DFT results

Calculations on Pd substituting for Mo in α-MoO3 (Pnma) (25% Pd) with PBEsol+DMFT yield a largest lasting moment of a d shell in the paramagnet of 0.118 μB and a largest instantaneous moment of a d shell of 1.278 μB.

With optPBE-vdW, we obtain for a neutral Ir vacancy (V_Ir) (6-fold site) in MgIr₂ (No. 194) (36-atom host supercell) a density of states within about 0.4 eV of the Fermi level of 0.784 states/eV per atom.

With PBEsol, we obtain for LuPO₄ (No. 125) an elastic constant C44 of 120.5 GPa, a Poisson's ratio (Hill average) of 0.274, a longitudinal speed of sound in a polycrystal of 6.413 km/s, a transverse speed of sound in a polycrystal of 3.577 km/s and an elastic Debye temperature of 543.8 K. Experiment gives LuPO4 (I41/amd) a Poisson's ratio of 0.31 (Hill average of elastic constants measured by Brillouin scattering), a longitudinal speed of sound of 6.396 km/s (single crystal, Hill average of earlier measured single-crystal elastic constants), a transverse speed of sound of 3.351 km/s (single crystal, Hill average of earlier measured single-crystal elastic constants) and a Debye temperature of 495.1 K (single crystal, from elastic constants).

Calculations on the (010) surface of Na2CrF4 (P21/c) (14.0 Å film) with vdW-DF-C09 (remark: doubtful: it includes the strain energy of another functional's geometry) yield a surface energy of 0.60 J/m².

Calculations on Te incorporated on the Po sublattice (Te_Po) in K₃TaSe₂Po₂ (No. 42) (1 in every 8 substituted) with PBEsol yield a calculated widest gap near the Fermi level of 1.266 eV and a calculated gap between filled and empty levels of 1.266 eV.

With LDA, we obtain for corundum-type V2O3 (R-3c) a net magnetic moment of 0.45 μB per atom.

Calculations on Bi incorporated on the Se sublattice (Bi_Se) (site 1 of 4) in Mg₃Cd₃Se₄Te₂ (No. 156) (1 in every 16 substituted) with HSE06 (remark: doubtful: a missing or small moment may come from starting with too little spin, or none) yield a calculated widest gap near the Fermi level of 1.032 eV, a net spin moment of the cell of 0.000 μB and a largest spin moment on one atom of 0.000 μB.

Calculations on Ge incorporated on the Al sublattice (Ge_Al) (site 2 of 2) in Sc₂GaAl₂N₅ (No. 160) (1 in every 8 substituted) with r²SCAN yield a lattice constant a of 3.024 Å, a lattice constant c of 36.92 Å, a mean distance from the doped site to its 6 nearest neighbours of 2.066 Å and a change in volume per atom of 0.147 %.

Calculations on a neutral Ni vacancy in NbRhNi4 (F-43m) (24-atom cell, from the pure elements) with SevenNet-l3i5 (machine-learned potential) yield a formation energy of 0.77 eV.

Calculations on the (110) face of RhCoZnAl (No. 216) (4.1 Å slab) with r²SCAN yield a density of states within about 0.2 eV of the Fermi level of 0.510 states/eV per atom, a spin polarisation near the Fermi level of -14.07 % and a largest spin moment on one atom of 1.734 μB.

Calculations on a neutral H vacancy (V_H) (site 3 of 3) in NaH₃O₂ (No. 61) (pure-element reservoirs, 48-atom supercell) with rVV10 yield a formation energy of 2.80 eV.

Calculations on a neutral C vacancy (V_C) (site 2 of 2) in GeC (No. 10) (Ge-rich case, periodic cell with 32 atoms) with rVV10 yield a formation energy of 2.89 eV.

With r²SCAN, we obtain for a slab cut parallel to the (100) plane of SrMgPd (roughly 8 Å in thickness, outermost Pd sites occupied by Ni) a calculated band gap of 0.00 eV.

Calculations on Ge incorporated on the vanadium sublattice (Ge_V) in Ca₃V₂O₈ (No. 12) (1 in every 8 substituted) with r2SCAN+D3(BJ)-ATM yield a net spin moment of the cell of 1 μB and a largest spin moment on one atom of 0.708 μB.

Calculations on the (100) face of BaMgAu₂Zn (No. 119) (4.3 Å slab) with HISS (remark: doubtful) yield a work function of 2.81 eV.

With r²SCAN, we obtain for the (001) face of V₁₀Co (No. 12) (11.1 Å slab) a surface energy of 3.22 J/m².